First-principles data

## monoclinic La3RhPd (P21/c, No. 14)
r²SCAN results
magnetization M: 0.00 μB per atom

## triclinic Mg4TiN4 (P-1, No. 2)
r2SCANh results
magnetization M: 0.00 μB per atom

## monoclinic LaAsO3 (P21/m, No. 11)
HSE results
magnetization M: 0.00 μB per atom

## NbAs (I41md)
r²SCAN results
magnetization M: 0.00 μB per atom

## cubic ScHf3N4 (Pm-3m, No. 221)
r²SCAN results
magnetization M: 0.00 μB per atom

## Tb2Cu2Cd (Cmmm)
r²SCAN results
remark: 4f moments left out
magnetization M: 0.00 μB per atom

## rhombohedral Li2Cu3Si (R-3m, No. 166)
r²SCAN results
magnetization M: 0.00 μB per atom

## CaSc2Te4 (P2/m)
r²SCAN results
magnetization M: 0.00 μB per atom

## Bi4InSe7 (R-3m)
r2SCAN+rVV10 results
magnetization M: 0.00 μB per atom

## hexagonal Ca3ZnO4 (P63mc, No. 186)
r²SCAN results
magnetization M: 0.00 μB per atom

## rhombohedral Ti4NbC3N2 (R-3m, No. 166)
r²SCAN results
magnetization M: 0.00 μB per atom

## ZnCr2Te4 (Fd-3m)
r2SCAN+rVV10 results
magnetization M: 0.86 μB per atom

## orthorhombic Zr4ZnGa3 (Pmm2, No. 25)
r²SCAN results
magnetization M: 0.00 μB per atom

## monoclinic LiVF5 (C2/c, No. 15)
r²SCAN results
remark: the magnetic order is undecided
magnetization M: 0.14 μB per atom

## LaBN2 (P-1)
r²SCAN results
magnetization M: 0.00 μB per atom

## Be2Si2Sb3P (C2)
r2SCAN+rVV10 results
magnetization M: 0.00 μB per atom

## monoclinic Zr8C2N3 (C2/m, No. 12)
r²SCAN results
magnetization M: 0.00 μB per atom

## monoclinic Cu2O(SO4) (C2/m, No. 12)
r²SCAN results
magnetization M: 0.00 μB per atom
observed: CuS0.5O2.5 (alloy, C2/m): saturation moment per atom 0.0575 μB (along b, 1.5 K, neutron diffraction)

## tetragonal VSeBr (I-4m2, No. 119)
r²SCAN results
remark: the magnetic order is undecided
magnetization M: 0.00 μB per atom

## Bi2InTaO7 (Imma)
r²SCAN results
magnetization M: 0.00 μB per atom

## tetragonal MgHgSi2P4 (I-4, No. 82)
r2SCAN+rVV10 results
magnetization M: 0.00 μB per atom

## monoclinic Ba3O2Br (P21/m, No. 11)
r²SCAN results
magnetization M: 0.00 μB per atom

## Ag2Mo3Te3O16 (C2)
r²SCAN results
magnetization M: 0.00 μB per atom

## L-Mg2NF
optB86b-vdW results
magnetization M: 0.00 μB per atom